Calculated properties

| Crystal | Space group | System | Theory | V/N [Å3/atom] | measured |
|---|---|---|---|---|---|
| tin vanadium molybdenum sulfide SnVMoS₆ | P3m1, No. 156 | - | rev-vdW-DF2 | 19.2 | - |
| intermetallic Fe₇Co₅PtNi | P4mm, No. 99 | under 10 GPa pressure | PBEsol | 10.8 | - |
| niobium sulfide NbS₂ | P6₃/mmc, No. 194 | P63/mmc starting geometry | HSE06+D3(BJ) | 17.6 | - |
| C₂As₂F₁₂N₂Te₄ | P2₁/c, No. 14 | under 2 GPa pressure | HSE06+D3 | 17.2 | - |
| ZnWO4 | I41/a | - | HSE06 | 11.5 | ZnWO4 (P2/c): volume 11.07 Å³/atom (293 K, diffraction) |
| ZrVCu2Ga4 | P4mm | +1.5% uniaxial strain along [100] | PET-OMat-S (machine-learned potential) | 15.7 | - |
| rhenium iron silicide ReFe₂Si | Fm3̄m, No. 225 | - | OFR2 | 11.7 | - |
| Cd2Sn2ZnSe5 | R3m | - | PET-MAD-S 1.6 (machine-learned potential) | 23.7 | - |
| AgCuZnGeTe₄ | I4̄, No. 82 | - | r²SCAN | 28.8 | - |
| C₄H₄N₈ | P2₁/c, No. 14 | under 1 GPa pressure | r²SCAN+D4 | 9.6 | C4H4N8 (P21/c) at ambient pressure: volume 10.52 Å³/atom (293 K, diffraction) |
| Cd₄ZnSe₃STe | C2, No. 5 | C2 configuration, 50% heteroatomic pairs | SevenNet-l3i5 (machine-learned potential) | 28.9 | - |
| Zr₅SSe₉ | P3m1, No. 156 | under 3 GPa pressure | rVV10 | 24.0 | - |
| lanthanum aluminum tungsten oxide LaAlWO₆ | P312, No. 149 | - | r²SCAN | 12.8 | - |
| lead magnesium chloride PbMg₂Cl₆ | P3̄1m, No. 162 | - | r²SCAN | 25.1 | - |
| intermetallic BaAgBi | P6₃/mmc, No. 194 | -3% equibiaxial strain in (112̄0) | MACE-MPA-0 (machine-learned potential) | 32.2 | unstrained BaAgBi (P63/mmc): volume 32.39 Å³/atom (diffraction) |
| yttrium manganese iron silicide Y₂Mn₃FeSi₄ | P4̄m2, No. 115 | - | PET-OMat-S (machine-learned potential) | 15.5 | - |